Within DFT-PBEsol, tetragonal CuBaOH (P4/nmm) is found to have a formation energy from the elements of -1.19 eV/atom.
When LaFeO3 (Pnma) is measured, the formation enthalpy is -1351 kJ/mol (compiled experimental thermochemistry). rhombohedral lanthanum orthoferrite (LaFeO3) (R-3c) was studied in SOGGA, where its formation energy from the elements equals -2.46 eV/atom.
Within optB88-vdW, Tl2SnSeTe (P21/m) (remark: doubtful: it includes the strain energy of another functional's geometry) is found to have a formation energy from the elements of -0.35 eV/atom.
monoclinic Mo2Ni2Ge3Si (Pm) was studied in DFT-r2SCAN, where its formation energy from the elements equals -0.10 eV/atom.
Within PET-OMat-S (machine-learned potential), CaFe2C2 (I4/mmm) is found to have a formation energy from the elements of -0.15 eV/atom.
CSe2 (Pna21) was studied in DFT (LDA), where its formation energy from the elements equals 0.87 eV/atom.
cubic TaTi2 (Fd-3m) was studied in DFT (LDA) (remark: doubtful), where its formation energy from the elements equals 0.19 eV/atom.
Rb2LiCrI6 (P-3m1) was studied in WC, where its formation energy from the elements equals -1.19 eV/atom.
Within rMS-RPBEl, monoclinic Ba3Sr2PbO6 (C2) (remark: doubtful: it includes the strain energy of another functional's geometry) is found to have a formation energy from the elements of -2.21 eV/atom.
tetragonal NiTa3Nb2Ru6 (P4mm) was studied in SevenNet-l3i5 (machine-learned potential), where its formation energy from the elements equals -0.25 eV/atom.
Pd3In4 (R-3m) was studied in DFT-r2SCAN, where its formation energy from the elements equals -0.44 eV/atom.
tetragonal WCo2Al3 (P4/mmm) was studied in mBEEF, where its formation energy from the elements equals -0.42 eV/atom.
trigonal Ag2NiSn (P3m1) was studied in DFT (LDA), where its formation energy from the elements equals 0.19 eV/atom.
Within DFT-r2SCAN, triclinic InAl2Ga2Sb5 (P1) is found to have a formation energy from the elements of -0.23 eV/atom.
Within PET-MAD-S 1.6 (machine-learned potential), MoRu4Al3 (Cmmm) (Cmmm order with 42% unlike pairs) is found to have a formation energy from the elements of -0.59 eV/atom.
orthorhombic MnGe2SeTe2 (Immm) was studied in DFT-PBEsol (remark: not the ground state), where its formation energy from the elements equals -0.08 eV/atom.
monoclinic Ir3RhAl4 (P2/m) was studied in DFT-PBEsol, where its formation energy from the elements equals -0.80 eV/atom.
Within DFT-r2SCAN, Sr4SbPBr2 (P21/m) is found to have a formation energy from the elements of -1.80 eV/atom.
Within DFT-PBEsol, triclinic MgCd2Zn2O5 (P1) (remark: doubtful: it relaxed to a cell whose proportions differ from the given one's by over 8%) is found to have a formation energy from the elements of -1.52 eV/atom.
Within DFT-PBEsol, trigonal W4IrRhAl6 (P-3m1) is found to have a formation energy from the elements of -0.30 eV/atom.
Within OFR2, orthorhombic Pb3Si2C3 (Fmm2) is found to have a formation energy from the elements of 0.71 eV/atom.
tetragonal CaTiIrAl (P4/nmm) was studied in PET-OMat-S (machine-learned potential), where its formation energy from the elements equals -0.32 eV/atom.
rhombohedral TiMoS3Se (R3m) was studied in DFT (LDA), where its formation energy from the elements equals -1.19 eV/atom.
In experiments on MoSe2 (P63/mmc), the formation enthalpy is -234.4 kJ/mol (298 K, fluorine combustion calorimetry). MoSe2 (R-3m) was studied in rev-vdW-DF2, where its formation energy from the elements equals -0.46 eV/atom.
Within DFT-HSE06, monoclinic PbCd3S4 (Pm) is found to have a formation energy from the elements of -0.62 eV/atom.
Within OFR2, trigonal HfTaSnSe6 (P3m1) (remark: doubtful: it includes the strain energy of another functional's geometry) is found to have a formation energy from the elements of -0.87 eV/atom.
tetragonal ZrMnPt2 (P4/mmm) was studied in PET-OMat-S (machine-learned potential), where its formation energy from the elements equals -0.77 eV/atom.
Within SCAN, trigonal NiRh2Ge3 (P-3m1) (remark: doubtful: it includes the strain energy of another functional's geometry) is found to have a formation energy from the elements of -0.24 eV/atom.
tetragonal Al7NP6 (I-4m2) was studied in PET-MAD-S 1.6+D3(BJ) (machine-learned potential), where its formation energy from the elements equals -0.72 eV/atom.
Within LAK, trigonal GeSn2 (P-3m1) (remark: doubtful: it includes the strain energy of another functional's geometry) is found to have a formation energy from the elements of 0.12 eV/atom.
monoclinic CuAlSSe (Pc) (P1-type order, 50% pairs of dissimilar atoms) was studied in DFT-HSE06, where its formation energy from the elements equals -0.89 eV/atom.
Within optPBE-vdW, orthorhombic RuRhNiAg (Cmm2) (remark: doubtful: it includes the strain energy of another functional's geometry) is found to have a formation energy from the elements of 0.39 eV/atom.